r²SCAN+rVV10 gives Al3SbP2 in P-4m2, tetragonal (elements: metals) a ΔE for the lowest-energy site swap of two unlike atoms of 3.47 eV. DFT (r2SCAN) predicts that HfMo2 in Fd-3m has a transport spin polarisation P_t (negative for minority spin) of 0.00 %, a smallest unscreened plasma frequency for any polarisation direction of 5.13 eV, a largest plasma energy ħω_p along any direction of 5.13 eV, a resistivity–MFP product of 12.1 10⁻¹⁶ Ω m², a ρ_0λ along the optimal transport axis of 12.1 10⁻¹⁶ Ω m² and a resistivity times electron mean free path along the axis where the product is largest of 12.1 10⁻¹⁶ Ω m². hybrid DFT (HSE06) gives tellurite (TeO2) a calculated minimum vertical gap between the valence and conduction bands of 3.33 eV. Measurements on it find an optical gap of 3.7 eV (optical absorption). DFT (r2SCAN) gives PdSn2 in Pa-3, cubic a net magnetization of 0.0 μB per atom. r²SCANh gives AgTaO3 in R-3c, rhombohedral a calculated band gap of 3.2 eV. DFT (r2SCAN) gives CdSn3O7 in P-1, triclinic a ρ_calc of 7.26 g/cm³ and a crystal binding energy relative to isolated atoms of 4.47 eV atom⁻¹. r²SCAN+rVV10 predicts that HgW7F48 in Pm, monoclinic has a ΔH_f of -2.6 eV atom⁻¹. r²SCAN+rVV10 gives Ga8Ge in Fmmm (remark: with most of the surface rearranged) a crystal elongation from the Wulff construction of 1.03, a particle flatness (Wulff model) of 1.1, a dominant facet family's share of the equilibrium crystal shape (ECS) area of 25 %, an average surface energy γ_avg of the Wulff particle of 0.66 J m⁻², a nanoparticle formation energy (size 5 nm) of 0.215 eV atom⁻¹ and a sphericity Ψ of the equilibrium particle shape of 0.95. DFT (r2SCAN) predicts that the (112) surface of ZrPt5Al in P4/mmm, tetragonal has a surface energy σ of 1.9 J m⁻². hybrid DFT (HSE06) gives Rb2ZnTe2 in P42/mcm, tetragonal a calculated minimum vertical gap between the valence and conduction bands of 2.72 eV. r²SCAN+rVV10 predicts that Pt2Te3S in P-3m1, trigonal has a compression modulus of 53 GPa. DFT (r2SCAN) gives PrNbO4 in C2/c, monoclinic a compression modulus of 110 GPa.